Simulation summary

Calculations on Hf2S4Se2Zr [P3m1, #156] with r2SCAN+rVV10 yield a cell volume per atom of 23.4 Å³/atom.
With HSE06, we obtain for B3KS5 [P1, #1] (-1.2% uniaxial strain along [010]) a cell volume per atom of 21.3 Å³/atom.
Calculations on Ga4SSn2Te [I-4, #82] with LDA yield a cell volume per atom of 26.1 Å³/atom.
With PBEsol, we obtain for Ge5SSe3Te [R3m, #160] (at 6 GPa) a cell volume per atom of 20.2 Å³/atom.
With r2SCAN, we obtain for Cu2MgSeSiTe3 [Cm, #8] a cell volume per atom of 26.2 Å³/atom.
With PBEsol, we obtain for rubidium potassium sodium bromide (RbK2NaBr4) [P2/m, #10] (+3% biaxial strain in the (001) plane) a cell volume per atom of 35.2 Å³/atom.
With PET-OMat-S (machine-learned potential), we obtain for the Zr-Ru-Ag compound ZrRuAg2 [P4/mmm, #123] a cell volume per atom of 17.2 Å³/atom.
Calculations on rubidium sodium gold oxide (Rb2NaAuO) [P4/mmm, #123] with vdW-DF3-opt2 yield a cell volume per atom of 28.2 Å³/atom.
With r2SCAN, we obtain for AlBN2 [Pmc21, #26] (at 4 GPa) a cell volume per atom of 7.9 Å³/atom.
With HSE06+D3(BJ), we obtain for Pt2SSe3 [Cm] (at 4 GPa) a cell volume per atom of 17.6 Å³/atom.
Calculations on the Ca-La-Y-Zn compound Ca2LaYZn2 [Pm, #6] with r2SCAN+SOC yield a cell volume per atom of 29.6 Å³/atom.
With AM05, we obtain for AuInBi [P63mc] a cell volume per atom of 26.1 Å³/atom.
When unstrained GaN (P63mc) is measured, the volume is 11.52 Å³/atom (diffraction). Calculations on wurtzite GaN [P63mc] (+3% biaxial strain in the (10-10) plane) with GFN1-xTB (tight binding) yield a cell volume per atom of 13.5 Å³/atom.
Calculations on AsB4PSb2 [I-42m, #121] (-1.5% biaxial strain in the (001) plane) with r2SCAN yield a cell volume per atom of 14.9 Å³/atom.
With PET-MAD-S 1.6+D3(BJ) (machine-learned potential), we obtain for Sc2Cl2I3Br [P1] a cell volume per atom of 34.3 Å³/atom.
When CdSe (P63mc) is measured, the volume is 28.05 Å³/atom (diffraction). With vdW-DF3-opt1, we obtain for CdSe [P3221] a cell volume per atom of 24.5 Å³/atom.